A neutral Si-on-Co antisite in CoLaSi (P4/nmm) (24-atom cell) was studied in DFT-PBEsol, where its average DOS within approximately ±0.4 eV of the Fermi level equals 0.730 states/eV per atom, its near-E_F spin polarization equals 12.10 % and its maximum atom-resolved spin moment equals 0.447 Bohr magnetons.

The (100) surface of Al2Cu (C2/m) (8.0 Å film) was studied in DFT-PBEsol, where its electron work function equals 4.1 eV.

The (010) surface of Ga2AlAs3 (Cm) (12.1 Å film) was studied in HSE06@PBE, where its E_vac − E_CBM equals 3.8 eV.

Within SevenNet-0 (machine-learned potential), the CuMgO2(100) surface (Pmn21) (9.9 Å film) is found to have a surface energy γ of 0.9 J/m2.

Within DFT-PBE, Ge3Si2Sn (Imm2) (remark: without LO-TO splitting) is found to have a highest phonon wavenumber at q = 0 (without LO–TO splitting) of 383 cm^-1.

CGe3Si4 (P-43m) was studied in GFN1-xTB (tight binding), where its compression modulus equals 100 GPa.

Within DFT (LDA), the AlIn2Sb3(100) surface (I-4m2) (4.6 Å film) is found to have an E_vac − E_CBM of 3.9 eV.

Within DFT-r2SCAN, Al substituting for Zn (next to 1 S and 3 Se) in Zn2SSe (P63mc) (1 in 16) is found to have a substitution energy E_sub of 1.3 eV.

Zr2Ga (I4/mcm) was studied in DFT-PBEsol, where its average DOS within approximately ±0.4 eV of the Fermi level equals 0.976 states/eV per atom.

ordered Ga0.5Al0.5P (Pmc21) was studied in DFT-r2SCAN, where its mean atomic volume equals 20 Å³ per atom.

Within DFT (LDA), HfZrNb2W2 (Pmma) is found to have a mean atomic volume of 18 Å³ per atom.

Within DFT-PBEsol, HfNTi (Pmn21) is found to have a lattice parameter a of 3.120 Å, a lattice constant b of 5.149 Å, a cell length c of 5.069 Å, a theoretical density of 9.804 g cm⁻³, a mean nearest-neighbor separation of 2.123 Å and a minimum interatomic distance of 2.082 Å.

A sheet of alpha-SeSn (2 layers) was studied in DFT (LDA), where its ionization energy equals 4.6 eV. Measurements on SeSn (orthorhombic (GeS-type, Pnma)) find an ionisation energy of 4.92 eV ((100) face, XPS secondary cut-off).

Within B3LYP, an Y-on-Hf substitution (site 1 of 2) in ordered Hf0.75Zr0.25O2 (Pmm2) (1 in 6) is found to have a calculated gap between the highest occupied and lowest unoccupied levels of 0.000 eV and a maximum atom-resolved spin moment of 0.110 Bohr magnetons.

An As-on-Si substitution in GeSiW (Cmcm) (1 in 12) was studied in MACE-MPA-0 (machine-learned potential), where its substitution energy E_sub equals 1.0 eV.

L12 Fe3Ge was studied in DFT-PBE, where its average DOS within approximately ±0.4 eV of the Fermi level equals 0.796 states/eV per atom, its near-E_F spin polarization equals -43.86 % and its maximum atom-resolved spin moment equals 2.211 Bohr magnetons. When it is measured, the ordered moment is 2.2 μB (for Fe, magnetization and Mossbauer spectroscopy).

A sheet of Janus SSeSn (P3m1) (2 layers) was studied in r²SCAN+D3(BJ), where its average electron effective mass equals 0.35 m0.

A sheet of GeSSe was studied in DFT-r2SCAN (remark: doubtful), where its ionization energy equals 6.3 eV.

Within DFT-PBE, a neutral vacant C site (site 1 of 2) in C2N3Nb3W2 (P3m1) (40-atom cell) is found to have an average outward movement of the atoms coordinating the defect site of 0.011 Å and a maximum host-atom displacement Δr_max of 0.025 Å.

vacancy-ordered double perovskite Cl6Cs2Pt was studied in DFT-r2SCAN, where its average electron effective mass equals 0.92 m0.

Within DFT-PBEsol, the (100) surface of ZrTiN (Pmn21) (4.7 Å film) is found to have an average DOS within approximately ±0.2 eV of the Fermi level of 1.002 states/eV per atom.

Within DFT-PBE, MnAuIn4 (I422) (remark: doubtful) is found to have a cell length c of 5.555 Å.

A Sb-on-Se substitution in CdI2-type HfSe2 (1 in 18) was studied in r²SCAN0 (remark: doubtful), where its M_tot per cell equals 1 Bohr magnetons.

spinel Fe2MgO4 was studied in DFT-PBEsol (remark: not the ground state), where its mean atomic volume equals 11 Å³ per atom. As measured, it has a volume of 10.43 Å³/atom (diffraction).

Within DFT-PBE, a (101) film of NiFe (about 8 Å thick, with Ru for the outermost Fe) is found to have a net magnetic moment μ of 1.1 μ_B/atom.

Within DFT-PBE, CuSe2 (Pnnm) (remark: doubtful: it includes the strain energy of another functional's geometry) is found to have an E_form of 0.0 eV/atom. As measured, it has a formation enthalpy of -43.1 kJ/mol, or -0.149 eV per atom (at 298 K, by calorimetry).

Within HSEsol, a sheet of BiS3Sb3SeTe2 is found to have a calculated energy gap of 1.5 eV.

The (110) surface of zinc-blende AlAs (F-43m) (10.1 Å film) was studied in DFT (LDA) (remark: doubtful: it includes the strain energy of another functional's geometry), where its surface energy γ equals 0.9 J/m2.

pseudocubic CdIn2Se4 was studied in DFT (LDA), where its calculated energy gap equals 0.8 eV. Experiment gives CdIn2Se4 (P-42m) a band gap of 1.55 eV (α, indirect, photoconductivity).

the ordered In0.4Ga0.6As(11-20) surface (R3m) (4.1 Å film) was studied in DFT-PBEsol, where its E_vac − E_CBM equals 3.7 eV.

the BLaNNi(100) surface (P4/nmm) (3.8 Å film) was studied in DFT-PBEsol, where its average DOS within approximately ±0.2 eV of the Fermi level equals 0.550 states/eV per atom.

Within PBE+D3(BJ), a sheet of 2H-SSeW (P63mc) (1 layer) (remark: doubtful) is found to have an ionization energy of 5.7 eV.